antifluorite Mg2Si was studied in DFT-PBE, where its volume per atom equals 21.4 Å³/atom. When it is measured, the volume is 21.34 Å³/atom (diffraction).
InB2N2P (space group #156) was studied in DFT (LDA), where its volume per atom equals 10.8 Å³/atom.
Within DFT-r2SCAN, half-Heusler TiIrSb is found to have a volume per atom of 19.3 Å³/atom.
Within DFT-r2SCAN, the titanium molybdenum nitride TiMoN (space group #156) is found to have a volume per atom of 12.1 Å³/atom.
Within PET-OMAD-S (machine-learned potential), sulvanite Cu3NbSe4 (space group P-43m) is found to have a volume per atom of 21.8 Å³/atom.
zincblende InP (space group #216) (-3% axial strain in the [001] direction) was studied in DFT-PBEsol, where its volume per atom equals 25.1 Å³/atom. As measured, unstrained InP (F-43m) has a volume of 25.27 Å³/atom (diffraction).
Within MACE-MPA-0 (machine-learned potential), the copper zinc nitride CuZnN (space group #216) is found to have a volume per atom of 11.3 Å³/atom.
Within LAK, the silver sulfide Ag2S (space group #224) is found to have a volume per atom of 27.8 Å³/atom. Experiment gives Ag2S (P21/c) a volume of 18.93 Å³/atom (diffraction).
Within DFT-r2SCAN, hexagonal TiB2 (under an applied pressure of 4.5 GPa) is found to have a volume per atom of 8.4 Å³/atom. Experimentally, TiB2 (P6/mmm) at ambient pressure has a volume of 8.55 Å³/atom (diffraction).
ordered CaTe0.5Se0.5 (space group #123) was studied in PET-OMAD-S (machine-learned potential), where its volume per atom equals 28.3 Å³/atom.
Pt (space group Fm-3m) was studied in GFN1-xTB (tight binding), where its volume per atom equals 17.3 Å³/atom. Experiment gives Pt (Fm-3m) a volume of 15.08 Å³/atom (diffraction).
delafossite CuInO2 (space group #166) was studied in PBE+U, where its volume per atom equals 14.4 Å³/atom. In the lab, it shows a volume of 13.60 Å³/atom (diffraction).